Within r2SCAN meta-GGA, Sc₅Pt₆Cd in Immm is found to have an atomic volume of 17.6 Å^3/atom.
Within GGA-PBEsol, the (311) eta-Zr₄Pd₂O surface is found to have a γ_surf of 1.92 J/m^2.
the (0001) ilmenite-type CaSnO₃ surface was studied in DD-RSH-CAM, as a correction to r2SCAN, where its DD-RSH-CAM electron affinity equals -0.26 eV and its IP (DD-RSH-CAM, most stable surface) equals 6.13 eV. When CaSnO3 (Pnma) is measured, the ionisation energy is 8.305 eV (film, 12 nm, in situ UPS).
Within r2SCAN+D4, As₃Te₄ in R-3m is found to have an atomic volume of 26.9 Å^3/atom.
LaZr15O32 in P1 was studied in PBE0 (remark: the magnetic order is undecided), where its net magnetization equals 0.02 Bohr magnetons per atom.
Within r2SCAN meta-GGA, ReIrGa₂ in Fm-3m is found to have a formation energy per atom of -0.01 eV per atom.
Within r2SCAN+rVV10, Zr₃NiO in Cmcm is found to have an elongation of the Wulff shape of 1.03, a Wulff shape flatness of 1.147, an area fraction of the dominant facet family in the Wulff shape of 24 %, a mean surface energy of the equilibrium morphology of 2.06 J/m^2, a formation energy of a 5-nanometer particle of -1.167 eV per atom and a degree of sphericity of the equilibrium crystal habit of 0.94.
Within r2SCAN meta-GGA, Heusler Co₂HfSn in Fm-3m is found to have an rms group velocity of electrons at the Fermi energy of 6.08 10⁵ m/s, a ħω_p,a of 3.33 eV, an intraband plasma frequency for b-axis polarisation of 3.33 eV and a c-axis plasma frequency of 3.33 eV.